First-principles data

When the (010) surface of intermetallic TiTaAl4 (space group Amm2, orthorhombic) (7.9 Å thick film) is calculated with DFT (PBE), the work function is 4.33 eV.

We ran r²SCAN+D3(BJ) on a sheet of 1T-TiSe2 (space group P-3m1) (1 layer) (remark: doubtful) and found that its work function is 5.40 eV.

We ran DFT-LDA on a sheet of WTe2 (space group Pmn21) (2 layers) and found that its work function is 4.59 eV. When WTe2 (Pmn21) is measured, the work function is 4.9 eV ((001) face, laser ARPES).

We ran DFT (PBEsol) on the (10-10) surface of tin platinum telluride (Sn3PtTe8) (space group P-3m1, trigonal) (7.4 Å thick film) and found that its work function is 4.85 eV.